crystal & symmetry & system & functional & remark & result & expt. \\
\hline
RbInBr$_2$ & C2/c & - & optPBE-vdW & doubtful: it relaxed to a cell whose proportions differ from the given one's by over 8% & formation energy -1.50 eV per atom & - \\
Zr$_2$HfNbSi$_4$Bi$_4$ & I4mm & - & PET-OMAD-S (machine-learned potential) & - & bulk modulus 106 GPa & - \\
BaMgPdZn & R3m & Ca substituting for Mg, 1 in 8 & r2SCAN+D3(BJ) & - & density of states within about 0.4 eV of the Fermi level 0.535 states/eV per atom & - \\
Sc$_3$GaO$_6$ & R$\bar{3}$ & Pb-on-Sc substitution, 1 in 12 & WC & - & net spin moment of the cell 0.961 μB; largest spin moment on one atom 0.214 μB & - \\
tialite (dialuminium titanium pentaoxide) & - & Pd-on-Al substitution, 25% Pd & HSE06 & - & lattice constant a 3.698 Å; lattice constant b 9.428 Å; lattice constant c 9.795 Å; mean distance from the doped site to its 6 nearest neighbours 2.064 Å; change in volume per atom 5.630 % & - \\
Mg2YAu & F-43m & Ca substituting for Y, 1 in 8 & HSE06 & - & density of states within about 0.4 eV of the Fermi level 0.412 states/eV per atom & - \\
NbSn$_2$S$_6$ & R$\bar{3}$ & neutral Sn antisite on the Nb site, 36-atom cell, from the pure elements & r2SCAN+D3(BJ) & - & formation energy 1.72 eV & - \\
Ca$_3$Ag$_2$Al$_7$ & R$\bar{3}$m & Pd-on-Ag substitution, 1 in 8 & r2SCAN & - & density of states within about 0.4 eV of the Fermi level 0.370 states/eV per atom & - \\
LaNi$_2$SbC & Cmcm & - & PBEsol & - & calculated band gap 0.00 eV & - \\
Pd$_2$Au & C2/c & (001) surface plane, 6.9 Å film & PBEsol & - & surface energy 1.37 J/m² & - \\
Sc$_2$ZrGaN & P4/mmm & neutral Zr vacancy defect, 30-atom cell & PBEsol & - & density of states within about 0.4 eV of the Fermi level 0.490 states/eV per atom & - \\
YAg$_6$Al$_4$ & P$\bar{6}$m2 & - & HSE06 & - & density of states within about 0.4 eV of the Fermi level 0.294 states/eV per atom & - \\
MgZr$_2$N & R3m & neutral O in an interstitial position, 28-atom cell & vdW-DF & - & density of states within about 0.4 eV of the Fermi level 0.595 states/eV per atom & - \\
Ca$_2$Nb$_4$IrPt$_3$ & Amm2 & - & BEEF-vdW & doubtful: it relaxed to a cell whose proportions differ from the given one's by over 8% & formation energy -0.35 eV per atom & - \\
Nb3MoIr6Co6 & Imm2 & - & r2SCAN & - & mean distance from Nb to its 12 nearest neighbours 2.698 Å & - \\
iron disilicide (FeSi$_2$) & P4/mmm & (110) surface plane, 9.5 Å film & r2SCAN & - & work function 4.93 eV & FeSi2 (Cmce): work function 4.7 eV (film, ultraviolet photoelectron spectroscopy) \\
Pd$_2$AgCu$_3$ & P4/mmm & - & r2SCAN & - & volume 13.6 Å³ per atom & - \\
Ti$_3$Rh$_6$SnGe$_2$ & Immm & - & r2SCAN & - & density of states within about 0.4 eV of the Fermi level 0.488 states/eV per atom; shear modulus (Hill average) 75.68 GPa; Young's modulus (Hill average) 203.0 GPa; energy of mixing from TiRh2Sn and TiRh2Ge in the I4/mmm structure 4.957 meV/atom; Poisson's ratio (Hill average) 0.341; longitudinal speed of sound in a polycrystal 5.680 km/s & - \\
Au$_3$Cu$_2$In & Cmmm & (010) surface plane, 19.4 Å film & r2SCAN+SOC & - & density of states within about 0.2 eV of the Fermi level 0.305 states/eV per atom & - \\
La6PAs5 & C2/m & (010) surface, 6.5 Å film & r2SCAN & - & mean distance to the nearest neighbour 3.016 Å; distance between the film's outermost nuclei 4.313 Å; shortest distance between two atoms 2.954 Å & - \\
Au$_2$Cu$_{13}$ & P$\bar{1}$ & - & PET-OMAD-S (machine-learned potential) & - & shear modulus (Hill average) 43.42 GPa; Young's modulus (Hill average) 119.0 GPa; Poisson's ratio (Hill average) 0.371; longitudinal speed of sound in a polycrystal 4.367 km/s; transverse speed of sound in a polycrystal 1.978 km/s; elastic Debye temperature 288.6 K & - \\
CsGaP & Immm & (100) surface plane, 5.8 Å film & r2SCAN & doubtful: the run may have ended in a false, metastable or unconverged electronic or spin state & work function 3.07 eV & - \\
Ti$_5$NbAl$_2$C$_4$ & P3m1 & neutral C vacancy defect (site 4 of 4), 48-atom cell & r2SCAN+SOC & - & density of states within about 0.4 eV of the Fermi level 0.354 states/eV per atom & - \\
Ga$_2$Ge$_2$O$_7$ & C2/m & (010) surface plane, 12.8 Å film & HSE06 & - & calculated smallest direct gap 4.597 eV & - \\